| Formula | Space group | Case | Theory | Volume [Å³ per atom] | experiment |
|---|---|---|---|---|---|
| Bi3SbSe2Te4 | R3m, No. 160 | uniaxial strain ε = +0.75% along [1-100] | GFN1-xTB (tight binding) | 28.7 | - |
| CsRb2BiF6 | R3, No. 146 | - | GGA-PBEsol | 22.8 | - |
| VRuGa | I4mm, No. 107 | - | AM05 | 13.3 | - |
| Pb3Si3Ge2 | Pmm2, No. 25 | - | BEEF-vdW | 29.4 | - |
| L10 AuCu | P4/mmm, No. 123 | - | r²SCAN | 14.5 | volume = 14.39 Å³/atom (diffraction) |
| ScIrCoIn | F-43m, No. 216 | - | GAM | 16.3 | - |
| ordered In0.625Al0.125Ga0.25N | Cm, No. 8 | - | r²SCAN+rVV10 | 13.7 | - |
| orthorhombic PtSi | Pnma, No. 62 | - | MACE-MPA-0 (machine-learned potential) | 15.2 | volume = 14.95 Å³/atom (diffraction) |
| CdGeBr6 | R-3 | - | r²SCAN+rVV10 | 27.4 | - |
| ZrTa3Ge2 | Fmm2, No. 42 | - | r²SCAN | 17.4 | - |
| TiCoCuSn | F-43m, No. 216 | - | optB88-vdW | 14.6 | - |
| SnPb5Si2 | I-4, No. 82 | - | r²SCAN | 34.7 | - |
| CaZn2P2 | P-3m1, No. 164 | uniaxial strain ε = +1.5% along [11-20] | optB88-vdW | 19.7 | unstrained CaZn2P2 (P-3m1): volume = 19.31 Å³/atom (diffraction) |
| NaHgI3 | C2/m | - | GGA-PBEsol | 39.2 | - |
| HfMnAu4 | C2/m, No. 12 | - | SevenNet-l3i5 (machine-learned potential) | 18.1 | - |
| GaBr | C2/m, No. 12 | - | rVV10 | 32.2 | - |
| ordered Ba0.5Ca0.5CuSi | P-3m1, No. 164 | - | r²SCAN | 22.5 | - |
| BaZnO2 | Cmcm, No. 63 | (010) in-plane biaxial strain of +2% | r²SCAN | 15.9 | unstrained BaZnO2 (P3121): volume = 16.84 Å³/atom (diffraction) |
| Hf2MoAg | P4/mmm, No. 123 | - | SCAN | 18.4 | - |
| PtGaF6 | C2/m, No. 12 | - | rVV10 | 13.3 | - |
| BaSbO3 | C2/m, No. 12 | - | HSE | 15.2 | - |
| YZn3 | Pm-3m, No. 221 | - | LDA | 17.6 | YZn3 (Pnma): volume = 18.62 Å³/atom (diffraction) |
| Sc4Ni3PtSb4 | P-43m, No. 215 | - | PET-OMAD-S (machine-learned potential) | 19.0 | - |
| Ba2AuAs | R3m, No. 160 | - | r²SCAN | 38.2 | - |
| ordered Cd0.75Mg0.25Se0.25Te0.75 | R3m, No. 160 | - | vdW-DF2 | 36.6 | - |
| ordered Mg0.5Cd0.5Te | P-4m2, No. 115 | (001) in-plane biaxial strain of +2.4% | PBEsol+D3 | 33.5 | - |
| ScSnSbTe4 | R3m, No. 160 | - | r²SCAN+rVV10 | 31.4 | - |
| Ru2NiAl3 | P-3m1, No. 164 | under 2.5 GPa | GGA-PBEsol | 12.5 | - |
| ordered GaGeTe0.25S0.75 | Pm, No. 6 | - | rVV10 | 25.0 | - |
| TiPt2S2Se4 | P3m1, No. 156 | under 1 GPa | BEEF-vdW | 21.9 | - |
| LaPtNiZn | R3m, No. 160 | - | GGA-PBEsol | 19.0 | - |
| CdGeP2 chalcopyrite | - | (001) in-plane biaxial strain of +0.5% | PET-OMat-S (machine-learned potential) | 23.2 | unstrained CdGeP2 (I-42d): volume = 22.15 Å³/atom (diffraction) |